First-principles data

r2SCAN+D3(BJ) run on hafnium oxide (HfO2) in P-3m1, no. 164, Hf_i⁰ center, 27 atoms/cell (remark: doubtful: the moment doesn't fit the electron count, so bands are partly filled on this k-mesh) finished: net μ_spin per cell = 1.482 Bohr magnetons, maximum spin magnetic moment on a single atom = 0.134 Bohr magnetons
r²SCAN run on GeBiSb3Te7 in P3m1, Br substituting for Te (site 5 of 7), 14.3% Br finished: calculated max. energy gap near EF = 0.282 eV, calculated energy gap between occupied and unoccupied states = 0.000 eV
PBEsol run on ZnGeCSe in I2_12_12_1, no. 24, Li_Zn center, Li doping level: 25% (remark: doubtful: the moment doesn't fit the electron count, so bands are partly filled on this k-mesh) finished: net μ_spin per cell = 0.878 Bohr magnetons, maximum spin magnetic moment on a single atom = 0.106 Bohr magnetons
r²SCAN run on Ba3P4(010) surface in Fdd2, no. 43, film 13.8 angstroms in thickness finished: surface energy per unit area = 0.52 J m⁻²
LDA run on In2AlNP2 in P3m1, no. 156, N_P⁰ center (next to 1 Al and 3 In), 24-atom cell, μi = μi(pure element) (remark: doubtful: it includes the strain energy of another functional's geometry) finished: E_form = -0.61 eV
r²SCAN run on ordered Ga0.75Al0.25N in Cm, no. 8 finished: cell volume per atom = 11.2 Å³/atom
PBE+D3(BJ) run on NbW2MoS8 in P3m1, neutral S vacancy (site 7 of 8), 36-atom cell finished: average outward displacement of the defect's nearest neighbors = -0.023 Å, greatest distance moved by any host atom = 0.030 Å
RPBE run on 4H-zinc sulfide finished: calculated minimum direct band gap = 2.489 eV [measured: band gap 3.85 eV (4H)]
MACE-MPA-0+D3(BJ) (machine-learned potential) run on lanthanum orthoantimonate (LaSbO4) in Pbcn, no. 60, (010) slab, film 6.5 angstroms in thickness finished: surface energy per unit area = 1.28 J m⁻²
PBE run on scandium monoselenide (ScSe), slab model of the (110) surface, approx. thickness 12 Å, S instead of the outermost Se finished: electron work function = 2.94 eV
rev-vdW-DF2 run on Sn6Ge2SSe5Te2 in Pm, no. 6 finished: density = 5.843 g/cm3, mean nearest-neighbour (NN) spacing = 2.731 Å, unit-cell edge length a = 9.075 Å, unit-cell edge length b = 4.154 Å, cell length c = 12.46 Å, conventional-cell β = 111.3 deg
r²SCAN run on defect stannite ZnIn2Se4 in I-42m, (101) surface, 10.2 Å film finished: mean nearest-neighbour (NN) spacing = 2.476 Å, vertical distance between the film's topmost and bottommost nuclei = 9.325 Å, min. internuclear distance = 2.388 Å
PBE+rVV10L run on TiSnS3Se in P3m1, no. 156, Sb_Sn center, site fraction 1/4 (remark: doubtful: the moment doesn't fit the electron count, so bands are partly filled on this k-mesh) finished: net μ_spin per cell = 0.556 Bohr magnetons, maximum spin magnetic moment on a single atom = 0.070 Bohr magnetons
r²SCAN run on defect chalcopyrite cadmium gallium telluride in I-4, no. 82, Va_Cd⁰ center, 35-atom cell, μi = μi(pure element) (remark: doubtful: it includes the strain energy of another functional's geometry) finished: E_form = 2.30 eV
PBEsol run on NaY2CuS4 in Cmcm, no. 63 finished: hole conductivity effective mass (directional harmonic mean) = 0.640 m_e, G_VRH = 32.21 GPa, isotropic Young's modulus in the Voigt–Reuss–Hill (VRH) scheme = 81.36 GPa, highest zone-center phonon frequency of the computed cell = 339.9 cm⁻¹
PET-OMat-S (machine-learned potential) run on Li3GdAg4 in Im-3m finished: enthalpy of formation = -0.14 eV atom⁻¹
r²SCAN run on SrCu2Ga in R-3m, no. 166 (remark: doubtful: it includes the strain energy of another functional's geometry) finished: enthalpy of formation = -0.28 eV atom⁻¹
PBEsol run on rock-salt europium monoxide(001) surface, film 9.9 angstroms in thickness finished: magnetic moment = 3.49 μB per atom
LAK run on Pt2Si in P-62m (remark: doubtful: it includes the strain energy of another functional's geometry) finished: enthalpy of formation = -0.60 eV atom⁻¹ [measured: Pt2Si (I4/mmm): formation enthalpy -213 kJ/mol (298 K)]
PBE run on dhcp cobalt(0001) surface, film 4.0 angstroms in thickness (remark: doubtful: it includes the strain energy of another functional's geometry) finished: surface energy per unit area = 2.06 J m⁻² [measured: Co (phase not stated): mean surface energy 2.282 J/m² (high temperature, printed temperature unit doubtful)]
r²SCAN run on NbWSe4 in P-6m2, neutral Nb vacancy, 54-atom cell, from the pure elements (remark: doubtful: it includes the strain energy of another functional's geometry) finished: E_form = 4.74 eV
PBE+D3(BJ) run on HfSnS3Se in P3m1, no. 156, As_S center (site 2 of 3), site fraction 1/12 (remark: doubtful) finished: energy of substitution = 2.65 eV
PBEsol run on YRu2Si2 in I4/mmm, no. 139, Hf_Y center, site fraction 1/5 finished: energy of substitution = 0.92 eV
LDA run on monoclinic ZrO2 in P21/c, (001) surface, 8.0 Å film (remark: doubtful: the cells may differ in a second way, such as a distortion that only some of them made, so their differences needn't come from the stated change) finished: ionization potential = 7.52 eV
SevenNet-l3i5 (machine-learned potential) run on Si2GeN4 in P2_1/m, no. 11, Va_Si⁰ center (site 2 of 2), 42-atom cell, μi = μi(pure element) finished: E_form = 11.22 eV
BLYP run on ordered InP0.5As0.5(11-20) surface in P3m1, no. 156, film 6.3 angstroms in thickness (remark: doubtful: it includes the strain energy of another functional's geometry) finished: surface energy per unit area = 0.33 J m⁻²
HSE06 run on SnSSe in P63mc, under +1.6% of biaxial strain in the (0001) plane (on the ordered crystal's own axes) finished: calculated max. energy gap near EF = 1.121 eV, calculated energy gap between occupied and unoccupied states = 1.121 eV [measured: SnSSe (alloy, P-3m1): band gap 1.59 eV (nanostructure, diffuse reflectance)]
PBE run on zinc oxide (ZnO), slab model of the (110) surface, approx. thickness 10 Å, Cd instead of the outermost Zn finished: calculated energy band gap = 0.38 eV
HSE06@PBE run on InGaAlAs3 in P3m1, (11-20) surface, 8.1 Å film finished: calculated energy band gap = 1.69 eV
optB86b-vdW run on Co2ZrSi2(100) surface in I4/mmm, no. 139, film 3.7 angstroms in thickness (remark: doubtful: it includes the strain energy of another functional's geometry) finished: surface energy per unit area = 2.68 J m⁻²
r2SCAN+rVV10 run on ordered InSe0.5S0.5 in R3m, no. 160, isolated sheet, layer count 1 (remark: doubtful) finished: ionization potential = 6.57 eV
r²SCAN run on FeCo2Ni3 in P4mm, (110) surface, 5.2 Å film (remark: doubtful: it includes the strain energy of another functional's geometry) finished: surface energy per unit area = 2.49 J m⁻²